Computed values

Crystal & Space group & Theory & Remark & Result & measured \\
\hline
CaCu$_2$O$_8$Pb$_2$Tl$_2$ & No. 139 & DFT-r2SCAN & - & largest atomic moment 0.49 μB; magnetisation 0.00 T; lead of parallel spins over the best other order -58 meV per magnetic atom & - \\
CCl$_4$Gd$_3$ & No. 156 & r²SCAN+rVV10 & the magnetic order is undecided & largest atomic moment 7.28 μB; magnetisation 1.35 T; size of the spin polarisation at Fermi level 100 %; lead of parallel spins over the best other order 0.0 meV per magnetic atom & - \\
PrScSi & No. 139 & DFT-PBE & 4f moments left out & largest atomic moment 0.19 μB; magnetisation 0.11 T; size of the spin polarisation at Fermi level 17 %; lead of parallel spins over the best other order 1.9 meV per magnetic atom & - \\
CsF$_6$MoPb & No. 216 & r²SCAN+U & - & largest atomic moment 1.77 μB; magnetisation 0.19 T; lead of parallel spins over the best other order 0.0 meV per magnetic atom & - \\
Cr$_2$O$_4$Pb & No. 227 & DFT-PBE & - & largest atomic moment 2.48 μB; magnetisation 0.78 T; lead of parallel spins over the best other order 1 meV per magnetic atom & - \\
CuFe$_3$Na$_2$O$_8$ & No. 12 & DFT-r2SCAN & - & largest atomic moment 3.87 μB; magnetisation 0.51 T; size of the spin polarisation at Fermi level 71 %; lead of parallel spins over the best other order -38.2 meV per magnetic atom & - \\
EuGdO2Cl & #12 & DFT-PBE & - & largest atomic moment 6.67 μB; magnetisation 0.00 T; lead of parallel spins over the best other order -38 meV per magnetic atom & - \\
As$_3$BaCrMn$_3$ & No. 67 & DFT-r2SCAN & - & largest atomic moment 3.93 μB; magnetisation 0.00 T; lead of parallel spins over the best other order -395 meV per magnetic atom & - \\
F$_7$PdV & No. 2 & r²SCAN+U & - & largest atomic moment 1.33 μB; magnetisation 0.00 T; lead of parallel spins over the best other order -135 meV per magnetic atom & - \\
Be$_5$N$_3$Ni & No. 187 & DFT-r2SCAN & - & largest atomic moment 0.24 μB; magnetisation 0.03 T; size of the spin polarisation at Fermi level 33 %; lead of parallel spins over the best other order 8.3 meV per magnetic atom & - \\
ilmenite cobalt titanium trioxide & - & r²SCAN+U & - & largest atomic moment 2.59 μB; magnetisation 0.00 T; lead of parallel spins over the best other order -3 meV per magnetic atom & ordered moment = 3.08 μB (for Co, at 1.5 K, by neutron diffraction, on a powder) \\
CrO$_6$OsPb$_2$ & No. 148 & r²SCAN+rVV10 & - & largest atomic moment 2.25 μB; magnetisation 0.00 T; lead of parallel spins over the best other order -228.9 meV per magnetic atom & - \\
Cs$_4$F$_{11}$Fe$_2$Rb$_3$ & No. 139 & r²SCAN+U & the magnetic order is undecided & largest atomic moment 3.43 μB; magnetisation 0.00 T & - \\
BeF$_5$Fe & No. 15 & r²SCAN+U & - & largest atomic moment 4.11 μB; magnetisation 0.00 T; lead of parallel spins over the best other order -46 meV per magnetic atom & - \\
GdHg$_2$In$_5$ & No. 139 & DFT-r2SCAN & - & largest atomic moment 7.21 μB; magnetisation 0.00 T; size of the spin polarisation at Fermi level 0.0 %; lead of parallel spins over the best other order -16 meV per magnetic atom & - \\
K2NiF4-type MnO$_4$Sr$_2$ & - & DFT-PBE & - & largest atomic moment 2.30 μB; magnetisation 0.00 T; lead of parallel spins over the best other order -100 meV per magnetic atom & ordered moment = 2.42 μB (K2NiF4 type, for Mn, along c, neutron diffraction) \\
EuFO$_3$P & No. 11 & r²SCAN+rVV10 & the magnetic order is undecided & largest atomic moment 6.81 μB; magnetisation 1.06 T; lead of parallel spins over the best other order 0.0 meV per magnetic atom & - \\
FeOCl-type titanium(III) oxide chloride & - & DFT-HSE06 & - & largest atomic moment 0.68 μB; magnetisation 0.00 T; lead of parallel spins over the best other order -13 meV per magnetic atom & - \\
CeCr$_2$NSi$_2$ & No. 123 & DFT-PBE & - & largest atomic moment 0.88 μB; magnetisation 0.00 T; size of the spin polarisation at Fermi level 0.0 %; lead of parallel spins over the best other order -33 meV per magnetic atom & - \\
Ni19O21 & C2/m & r²SCAN+U & the magnetic order is undecided & largest atomic moment 1.74 μB; magnetisation 0.08 T; size of the spin polarisation at Fermi level 5 %; lead of parallel spins over the best other order -49 meV per magnetic atom & - \\
Ag2FeO2 & P-3m1 & DFT-r2SCAN & - & largest atomic moment 3.75 μB; magnetisation 0.00 T; size of the spin polarisation at Fermi level 0.0 %; lead of parallel spins over the best other order -47 meV per magnetic atom & - \\
Cu$_3$Li$_3$O$_4$ & No. 65 & DFT-r2SCAN & - & largest atomic moment 0.48 μB; magnetisation 0.00 T; lead of parallel spins over the best other order -60 meV per magnetic atom & - \\
Co2P & Amm2 & DFT-r2SCAN & - & largest atomic moment 1.49 μB; magnetisation 0.00 T; size of the spin polarisation at Fermi level 0.0 % & - \\
CaHO$_2$V & No. 123 & DFT-r2SCAN & - & largest atomic moment 1.17 μB; magnetisation 0.00 T; lead of parallel spins over the best other order -167 meV per magnetic atom & - \\